Q: What does HSE give for Na2Cu2WO6 (space group C2/m)?
A: The net spin moment is 0.00 μ_B/atom.

Q: What does MEAM (force field) give for rock-salt TiC (under an applied pressure of 12 GPa)?
A: The atomic volume is 10.3 Å³/atom.
Measurements on TiC (Fm-3m) at ambient pressure find a volume of 10.13 Å³/atom (diffraction).

Task: estimate the PET-OMat-S (machine-learned potential) result for Mo1 P1 (space group P$\bar{6}$m2, hexagonal) (ε$_{biax}$ = +2.4% in the (0001) plane, all other strains zero).
Answer: softest optical mode frequency at q = 0 (negative if unstable) 333.3 cm^-1

Q: What does GFN1-xTB (tight binding) give for As1 In3 P2 (space group Cm, monoclinic)?
A: The Debye temperature derived from elastic moduli is 234.3 K.

Task: estimate the r²SCAN result for rock-salt NbC.
Answer: atomic volume 11.4 Å³/atom
In the lab, NbC (Fm-3m) shows a volume of 11.16 Å³/atom (diffraction).

Task: estimate the GGA-PBEsol result for As2 Ga5 P3 (space group I$\bar{4}$m2, tetragonal) (remark: doubtful: it includes the strain energy of another functional's geometry).
Answer: E$_{form}$ -0.35 eV per atom

Task: estimate the HSEsol result for Ge1 N4 O2 Si2 Ti1 (space group P1, triclinic).
Answer: computed minimum direct band gap 4.109 eV

Task: estimate the PBE+D3(BJ) result for Ag2 Cs2 Ge1 O6 Si1 (space group C2, monoclinic).
Answer: m$_h$* (harmonic average over directions) 1.214 m₀

Q: What does PBE+U give for LiNiOF (space group P4/nmm)?
A: The lattice parameter a is 2.955 angstrom and the length of lattice vector c is 16.52 angstrom.

Task: estimate the GGA-PBEsol result for Hf1 Zr3 (space group P6$_3$/mmc, hexagonal) (-0.8% (0001) biaxial strain) (remark: doubtful).
Answer: energy relative to the unstrained structure 1.490 meV atom⁻¹

Q: What does GW (G0W0 from PBE) give for Al1 B1 N2 (space group R3m, rhombohedral) (+0.5% (0001) biaxial strain)?
A: The computed VBM–CBM gap is 4.64 eV.

Task: estimate the PBE0 result for Mn1 Rb2 S2 (space group Ibam, orthorhombic) (remark: not the ground state).
Answer: computed VBM–CBM gap 3.52 eV

Q: What does HSEsol give for ilmenite-type MnTiO$_3$ (in the unit cell of ZnTiO$_3$)?
A: The net spin moment is 1.00 μ_B/atom.

Q: What does GGA-PBEsol give for fluorite CaF$_2$ (-3% (001) biaxial strain)?
A: The total (electronic + ionic) dielectric constant is 7.0.
In the lab, unstrained CaF2 (fluorite, Fm-3m) shows a static permittivity of 6.81.

Task: estimate the LDA result for Sc3AlN4 (space group P-43m).
Answer: effective mass of electrons 0.50 m₀

Task: estimate the GGA-PBE result for a sheet of Ga2 Se1 Te1 (uniaxial ε = +2% along the shortest lattice translation).
Answer: mean nearest-neighbor separation 2.536 angstrom, separation of the outermost nuclei along the surface normal 4.883 angstrom, shortest bond length from Se to its first coordination sphere 2.542 angstrom, distance from Se to its farthest first-shell neighbor 2.567 angstrom and resulting in-plane strain in the transverse direction -0.440 %

Task: estimate the MACE-MPA-0 (machine-learned potential) result for Ni3 Pb2 Zn3 (space group Pmm2, orthorhombic).
Answer: isotropic shear modulus μ (Hill approximation) 9.75 GPa and Young's modulus (Voigt–Reuss–Hill average) 27.69 GPa

Q: What does SevenNet-l3i5 (machine-learned potential) give for Ag2 Au1 Sn1 (space group P$\bar{6}$m2, hexagonal)?
A: The elastic constant C$_{11}$ is 51.26 GPa, the elastic constant C$_{12}$ is 84.79 GPa, the elastic constant C$_{13}$ is 46.69 GPa, the elastic constant C$_{33}$ is 89.32 GPa and the elastic constant C$_{44}$ is 16.11 GPa.

Q: What does GGA-PBEsol give for Ni1 Rh5 Ti4 (space group P4/mmm, tetragonal) (remark: doubtful)?
A: The maximum local spin moment is 0.174 Bohr magnetons.

Task: estimate the LDA result for C1 Ge1 Si2 (space group P3m1, trigonal) (under an applied pressure of 8 GPa).
Answer: mean density of states in a window of roughly ±0.2 eV centred on E$_F$ 0.262 states/eV per atom

Task: estimate the GGA-PBE result for Hf1 S8 Ti1 Zr2 (space group Pmm2, orthorhombic).
Answer: maximum local spin moment 0.205 Bohr magnetons

Q: What does GGA-PBEsol give for Cd2 S3 Se1 Zn2 (space group P3m1, trigonal)?
A: The lattice parameter a is 3.975 angstrom, the length of lattice vector c is 13.27 angstrom, the calculated density is 4.855 g/cm^3, the mean nearest-neighbor separation is 2.407 angstrom, the shortest bond length from Zn to its first coordination sphere is 2.316 angstrom and the distance from Zn to its farthest first-shell neighbor is 2.397 angstrom.

Task: estimate the PET-OMAD-S (machine-learned potential) result for Al1 C3 Hf4 (space group P6$_3$/mmc, hexagonal) (remark: without LO-TO splitting).
Answer: maximum zone-center phonon frequency (no LO-TO splitting) 627 cm^-1

Q: What does GGA-PBE give for Mo1 Ni1 Zr4 (space group F$\bar{4}$3m, cubic)?
A: The atomic volume is 19.9 Å³/atom.